First-principles data

Hf2SSe3 (P3m1) by r2SCAN+rVV10 => B0 36 GPa
tantalum monophosphide (#187) by DFT (PBE) (remark: doubtful: it includes the strain energy of another functional's geometry) => formation energy -0.94 eV/atom
RbHg4As3 (#123) by PBE+D3(BJ) (remark: doubtful: it includes the strain energy of another functional's geometry) => formation energy -0.01 eV/atom
Li2PdSe2 (#71) by DFT (PBE) => formation energy -0.80 eV/atom
CdMg3Sn2O8 (Imm2) by DFT (PBEsol) => mean atomic volume 12.2 Å³ per atom
aluminium nitride (#194) by DFT-LDA => lowest zone-center optical phonon frequency (negative if imaginary) -30.07 1/cm
CdHgO2 (#123) by PET-OMat-S (machine-learned potential) => mean atomic volume 14.4 Å³ per atom; vs measured: CdHgO2 (C2/m): volume = 15.04 Å³/atom (diffraction)
Sr3VMnO8 (R3m) by DFT (PBEsol) => lattice constant a 5.535 Å, length of lattice vector c 20.11 Å, density ρ 4.636 g/cm^3, ⟨dNN⟩ 1.873 Å, smallest first-neighbour distance of vanadium 1.695 Å, maximum distance from V to its first-shell neighbors 1.713 Å
MgIn3 (#221), in the NaIn3 lattice by DFT (PBEsol) (remark: doubtful) => Fermi velocity averaged over the Fermi surface 12.61 10⁵ m/s
zinc-blende cadmium(II) oxide by DFT-LDA => arithmetic mean of the Voigt and Reuss shear moduli 15.30 GPa, E_Hill 43.99 GPa, C11 126.1 GPa, C12 113.7 GPa, C44 27.56 GPa
In2PSb (#123) by WC => mean atomic volume 24.1 Å³ per atom
NbV3Se8 (#12) by HSEsol => theoretical energy band gap 0.00 eV
Ru3RhCo2Al6 (Cm), -1.2% biaxial strain in the (001) plane by PET-OMat-S (machine-learned potential) => strain energy 4.651 meV atom⁻¹, half-trace of the in-plane stress tensor (compression negative) -4.926 GPa
Ge4SSe3 (Pm), +0.5% uniaxial strain along [001] by rev-vdW-DF2 => CBM effective mass 0.24 mₑ
SrCoMn2O6 (#12) by PBE+U => net magnetization 0.70 μB per atom
HfSnSe4 (P2/m) by PET-OMat-S (machine-learned potential) (remark: doubtful: it includes the strain energy of another functional's geometry) => formation energy -0.78 eV/atom
Ca2TiRuO6 (#123) by PET-OMat-S (machine-learned potential) => B0 174 GPa
B2 nickel monoaluminide (#221), +1.2% axial strain in the [001] direction by DFT (PBE) (remark: without LO-TO splitting) => highest phonon wavenumber at q = 0 (without LO–TO splitting) 297 1/cm
TiMo2ReS8 (#25), under biaxial strain of +1% in the (010) plane, other dimensions fixed by GFN1-xTB (tight binding) => density of states N(E) averaged over approximately EF ± 0.4 eV 0.578 states/eV per atom
InPS4 (#82), under biaxial strain of +0.75% in the (100) plane by HSE06@PBE => theoretical minimum direct band gap 3.531 eV; vs measured: unstrained InPS4 (I-4): band gap = 3.44 eV
cuprous selenide (#216) by DFT (PBEsol) => Fermi velocity averaged over the Fermi surface 3.231 10⁵ m/s
InGa2N3 (#8), -2% axial strain in the [010] direction by PET-MAD-S 1.6 (machine-learned potential) => mean atomic volume 12.5 Å³ per atom
In2TeSe, freestanding sheet, εyy = +2%, other strain components zero, y in-plane and ⊥ shortest lattice vector by DFT (PBEsol) (remark: doubtful) => CBM depth below vacuum 4.28 eV
CrNbSe4 (#65) by DFT-LDA => density of states N(E) averaged over approximately EF ± 0.2 eV 0.551 states/eV per atom, spin polarization near EF 25.52 %, maximum local spin moment 2.348 μ_B